- CuAl2-type AgIn<sub>2</sub>, aluminum atom occupying a silver lattice site, substituted fraction x = 1/8: DFT-PBEsol density of states within about 0.4 eV of the Fermi level 0.366 states/eV per atom
- Sn2Si5C6Ge (space group Cm), Ga substituting for Si (site 2 of 5), 6.67% Ga: DFT-PBEsol density of states within about 0.4 eV of the Fermi level 0.079 states/eV per atom
- ZrTaCo<sub>4</sub> (space group F-43m, no. 216), neutral tantalum antisite on the zirconium site, 24 atoms per supercell: DFT-r2SCAN density of states within about 0.4 eV of the Fermi level 0.998 states/eV per atom, spin polarisation near the Fermi level -0.80 %, net spin moment of the cell 21.36 μB, largest spin moment on one atom 1.549 μB
- Heusler TaCo<sub>2</sub>Al: DFT-PBEsol density of states within about 0.4 eV of the Fermi level 0.553 states/eV per atom, largest spin moment on one atom 0.978 μB [experiment: ordered moment = 0.75 μB (for Co)]
- ScTiN (space group Pnma, no. 62), neutral titanium-site vacancy, 24 atoms per supercell: DFT-HSE06 density of states within about 0.4 eV of the Fermi level 0.537 states/eV per atom
- Fe<sub>5</sub>Co<sub>3</sub>B<sub>8</sub> (space group Pm, no. 6), neutral boron-site vacancy (site 3 of 8), 32 atoms per supercell: DFT-r2SCAN density of states within about 0.4 eV of the Fermi level 0.501 states/eV per atom, spin polarisation near the Fermi level -38.42 %, net spin moment of the cell 16.09 μB, largest spin moment on one atom 2.108 μB
- LaYAgAl (space group F-43m, no. 216), neutral lanthanum-site vacancy, 32 atoms per supercell: DFT-HSE06 density of states within about 0.4 eV of the Fermi level 0.590 states/eV per atom
- BaSr<sub>2</sub>Ca<sub>3</sub> (space group P4/mmm, no. 123), yttrium atom occupying a strontium lattice site, substituted fraction x = 1/8: MS1 density of states within about 0.4 eV of the Fermi level 1.426 states/eV per atom
- theta-MnN (space group I4/mmm), Cr substituting for Mn, 1 in 16: DFT-r2SCAN density of states within about 0.4 eV of the Fermi level 0.306 states/eV per atom, spin polarisation near the Fermi level -2.47 %, net spin moment of the cell 0.661 μB, largest spin moment on one atom 3.499 μB
- BaPtIn3 (space group P4/nmm), neutral In interstitial, 30-atom cell: r²SCAN+SOC density of states within about 0.4 eV of the Fermi level 0.446 states/eV per atom
- La3CoAl3Sn2 (space group P31m), neutral Sn-on-Al antisite, 27-atom cell: DFT-PBEsol density of states within about 0.4 eV of the Fermi level 0.563 states/eV per atom, spin polarisation near the Fermi level 0.48 %, net spin moment of the cell 0.204 μB, largest spin moment on one atom 0.074 μB
- CaInN (space group P4/nmm, no. 129), neutral nitrogen-site vacancy, 24 atoms per supercell: DFT-r2SCAN density of states within about 0.4 eV of the Fermi level 0.119 states/eV per atom